Computed values

When orthorhombic inverse perovskite Ca3SiO [Pnma] (external pressure of 1.5 GPa) is calculated with SOGGA (remark: doubtful), the volume is 20 Å³ per atom. Experiment gives Ca3SiO (Pnma) at ambient pressure a volume of 20.98 Å³/atom (diffraction). When PtCu6 [Fmmm] is calculated with MACE-MPA-0 (machine-learned potential), the energy of formation is 0.0 eV per atom. When SnWO5 [C2] is calculated with r2SCAN, the volume is 12 Å³ per atom. When Ag3Cu3Sn2 [R3m] (external pressure of 4.5 GPa) is calculated with r2SCAN, the volume is 16 Å³ per atom. When pyrite iridium oxide (biaxial ε∥ = +3%, (001) plane) is calculated with vdW-DF-cx, the density of states within about 0.4 eV of the Fermi level is 0.640 states/eV per atom. We ran PET-OMat-S (machine-learned potential) on HfMn2Ni9 [P4/mmm] and found that its volume is 12 Å³ per atom. When CoAu6In2 [C2/m] is calculated with SevenNet-l3i5 (machine-learned potential) (remark: doubtful: it relaxed to a cell whose proportions differ from the given one's by over 8%), the lowest optical phonon at the zone centre (negative if imaginary) is 29.94 cm⁻¹. We ran SOGGA11 on V2Co3Ni [C2] and found that its net moment is 0.3 μB per atom. We ran PBEsol on CeGa [Pm-3m] and found that its calculated band gap is 0.0 eV. When Bi3RuTi2O9 [C2/m] is calculated with r2SCAN, the density of states within about 0.4 eV of the Fermi level is 0.317 states/eV per atom. We ran LDA on Li3Ge [Fm-3m] and found that its volume is 14 Å³ per atom. When GeHfO3 [Pm-3m] (external pressure of 6 GPa) is calculated with HSE06, the calculated smallest direct gap is 2.866 eV. When Cs2CdAsH [P2_1/m] is calculated with PBEsol, the mean electron mass is 0.37 electron masses. We ran PET-OMat-S (machine-learned potential) on Mn2Fe2Pd3 [Imm2] (sheared by +4.5% between the [100] and [010] axes) and found that its energy relative to the unstrained cell is 8.814 meV/atom and its shear stress is 4.626 GPa. We ran PET-MAD-S 1.6 (machine-learned potential) on Rb2Pb2PAs [P3m1] and found that its elastic constant C44 is 16.32 GPa, its Poisson's ratio (Hill average) is 0.254, its longitudinal speed of sound in a polycrystal is 2.757 km/s, its transverse speed of sound in a polycrystal is 1.583 km/s and its elastic Debye temperature is 160.9 K. We ran HSE06 on Hg3Zn2Se5 [Cm] and found that its lattice constant a is 14.03 Å, its lattice constant b is 4.219 Å, its lattice constant c is 10.37 Å, its density is 6.991 g/cm³, its mean distance to the nearest neighbour is 2.531 Å and its β of the conventional cell is 119.3 °.